Calculated properties

Q: What does r²SCAN give for trigonal YLi3Cl6 in P-31m, no. 162?
A: The volume is 22.9 Å³/atom.

Q: What does r²SCAN+U give for tetragonal U2Ni2Mg4O11 in P4/mmm, no. 123?
A: The magnetic moment is 0.00 μB/atom.

Q: What does r²SCAN+U give for triclinic GaCoCa2O5 in P1, no. 1?
A: The volume is 12.1 Å³/atom.

Task: estimate the GGA-PBEsol result for Ac2CuTl in P4/mmm.
Answer: magnetic moment 0.00 μB/atom

Q: What does r²SCAN give for GdO in Fm-3m?
A: The bulk modulus is 152 GPa.

Q: What does r²SCAN give for tetragonal Fe2O5As in I41/amd, no. 141?
A: The density is 4.57 g/cm³ and the energy above competing phases is 54 meV/atom.

Task: estimate the r²SCAN result for tetragonal GaIr5Sc2B2 in P4/mbm, no. 127.
Answer: magnetic moment 0.00 μB/atom

Q: What does r²SCAN+rVV10 give for HgZn2Br6 in C2/m?
A: The volume is 32.0 Å³/atom.

Task: estimate the r²SCAN+rVV10 result for tetragonal NbTe4 in P4/mcc, no. 124.
Answer: density 6.81 g/cm³, energy above competing phases 18 meV/atom, cohesive energy 3.72 eV/atom and states at Fermi level 0.29 per eV per atom

Q: What does r²SCAN give for orthorhombic Mg3TeS2 in Pnma, no. 62?
A: The calculated least direct gap is 3.51 eV.

Q: What does DD-r²SCANH give for orthorhombic AlLiC in Pnma, no. 62?
A: The excess of the least direct gap over the band gap by DD-r2SCANH is 0.00 eV.

Task: estimate the GW (G₀W₀@r²SCAN) result for BaLu2S4 in Cmcm (start: r²SCAN).
Answer: calculated band gap 2.65 eV

Task: estimate the r²SCAN result for tetragonal CdCaSr2 in P4/mmm, no. 123.
Answer: magnetic moment 0.00 μB/atom

Q: What does r²SCANh give for SrBe4O5 in C2/c?
A: The calculated band gap is 5.79 eV.

Q: What does GGA-PBE give for AlPO4 in Amm2?
A: The formation energy is -2.28 eV/atom.
In the lab, AlPO4 (P3221) shows a formation enthalpy of -1734 kJ/mol (298.15 K, HF solution calorimetry of Juza et al.).

Task: estimate the GGA-PBE result for orthorhombic Te in Cmmm, no. 65.
Answer: volume 32.7 Å³/atom
Experiment gives Te (P3221) a volume of 33.77 Å³/atom (diffraction).

Q: What does a learned potential, on a structure that the potential relaxed and DFT didn't give for CuVO2 in P63/mmc?
A: The volume by a learned potential, on a structure that it relaxed and DFT didn't is 11.19 Å³ per atom, the formation energy by a learned potential, on a structure that it relaxed and DFT didn't is -1.839 eV per atom and the energy above rivals by a learned potential, on a structure that it relaxed and DFT didn't is 21 meV per atom.

Task: estimate the r²SCAN result for tetragonal Be5Ni2Co in P4/mmm, no. 123.
Answer: volume 8.4 Å³/atom

Task: estimate the r²SCAN result for monoclinic BiPbO2F in C2/m, no. 12.
Answer: magnetic moment 0.00 μB/atom

Task: estimate the HSE result for rhombohedral TiVB2O6 in R-3, no. 148.
Answer: largest atomic moment 2.28 μB, magnetisation 0.00 T and lead of parallel spins over the best other order -2 meV per magnetic atom

Task: estimate the r²SCAN result for tetragonal USi2B2 in P4/mmm, no. 123.
Answer: largest atomic moment 1.31 μB, magnetisation 0.00 T, size of the spin polarisation at Fermi level 0.0 % and lead of parallel spins over the best other order -21 meV per magnetic atom

Q: What does r²SCAN give for beta-GeTe?
A: The magnetic moment is 0.00 μB/atom.

Task: estimate the r²SCAN result for cubic InPdLi2 in F-43m, no. 216.
Answer: density 6.08 g/cm³, energy above competing phases -54 meV/atom, cohesive energy 2.93 eV/atom and states at Fermi level 0.35 per eV per atom

Q: What does r²SCAN give for hexagonal ordered Hf0.75Zr0.25N in P-6m2, no. 187?
A: The formation energy is -1.94 eV/atom.